When RbKCrO4 (rubidium potassium chromium oxide) (P21/m) is calculated with HSE06, the calculated band-gap energy is 4.6 eV.
We ran HSE06 on AcCrAsO6 (C2) and found that its calculated band-gap energy is 2.8 eV.
When α-Fe2O(PO4) is calculated with HSE06, the calculated band-gap energy is 2.0 eV.
We ran HSE06 on InSb3S6 (Cmc21) and found that its calculated band-gap energy is 2.0 eV.
When CaZrO3 (R-3c) is calculated with HSE06, the calculated band-gap energy is 5.5 eV.
We ran HSE06 on Fr2NaCaF6 (francium sodium calcium fluoride) (Fm-3m) and found that its calculated band-gap energy is 0.0 eV.
We ran HSE06 on BaGeSi (P-6m2) and found that its calculated band-gap energy is 0.0 eV.
We ran HSE06 on Ge2OF2 (C2/m) and found that its calculated band-gap energy is 4.2 eV.
We ran HSE06 on BaPbGa4O8 (barium lead gallium oxide) (Imm2) and found that its calculated band-gap energy is 4.8 eV.
When BaPb3Te4 (barium lead telluride) (Cmmm) is calculated with HSE06, the calculated band-gap energy is 1.5 eV.
We ran r²SCAN+U on Ca2MnTa2O8 (calcium manganese tantalum oxide) (C2/c) and found that its calculated band-gap energy is 3.4 eV.
We ran r2SCAN on intermetallic VAuGa (C2/m) and found that its calculated band-gap energy is 0.0 eV.
We ran HSE06 on BaMnWO6 (barium manganese tungsten oxide) (P312) and found that its calculated band-gap energy is 3.6 eV.
We ran r2SCAN on Er5Ni2In4 (Pbam) (remark: 4f levels left out) and found that its calculated band-gap energy is 0.0 eV.
When Hg2SnS2Br2 (P21/c) is calculated with HSE06, the calculated band-gap energy is 2.7 eV.
When intermetallic YRuZn4 (F-43m) is calculated with r2SCAN, the calculated band-gap energy is 0.0 eV.
We ran HSE06 on NiFeCr4S8 (nickel iron chromium sulfide) (F-43m) and found that its calculated band-gap energy is 0.9 eV.
We ran HSE06 on CeScSe3 (cerium scandium selenide) (Cmcm) and found that its calculated band-gap energy is 0.8 eV.
When Sr2ErCu2GaO7 (Ima2) is calculated with HSE06 (remark: 4f levels left out), the calculated band-gap energy is 2.8 eV.
We ran HSE06 on Fe3B7O13F (R3c) and found that its calculated band-gap energy is 4.1 eV.
When intermetallic ScHf2Pt9 (P4/mmm) is calculated with r2SCAN, the calculated band-gap energy is 0.0 eV.
When CsLiSnCl6 (cesium lithium tin chloride) (P312) is calculated with HSE06, the calculated band-gap energy is 4.5 eV.
When TeBr2 (P1) is calculated with HSE06, the calculated band-gap energy is 1.9 eV.
When C14 Nb2Co3Si is calculated with r2SCAN, the calculated band-gap energy is 0.0 eV.
When Li(NH3)I (Cmc21) is calculated with HSE06, the calculated band-gap energy is 5.2 eV.
When intermetallic Ni2CoGa (C2/m) is calculated with r2SCAN, the calculated band-gap energy is 0.0 eV.
We ran HSE06 on Ba4GeBr3 (P2/c) and found that its calculated band-gap energy is 0.0 eV.
We ran HSE06 on BaBiBS4 (P21/m) and found that its calculated band-gap energy is 2.5 eV. In the lab, BaBiBS4 (C2/m) shows a band gap of 2.34 eV (experimental value quoted from Geng et al.).
We ran HSE06 on Ba2CuGaS4 (barium copper gallium sulfide) (P21/m) and found that its calculated band-gap energy is 2.5 eV.
When Sr3In2As4 (strontium indium arsenide) (C2/c) is calculated with HSE06, the calculated band-gap energy is 1.2 eV.
When Co2C (cobalt carbide) (Pnnm) is calculated with HSE06, the calculated band-gap energy is 0.0 eV.
When Sr2PtI (strontium platinum iodide) (P21/m) is calculated with HSE06, the calculated band-gap energy is 0.0 eV.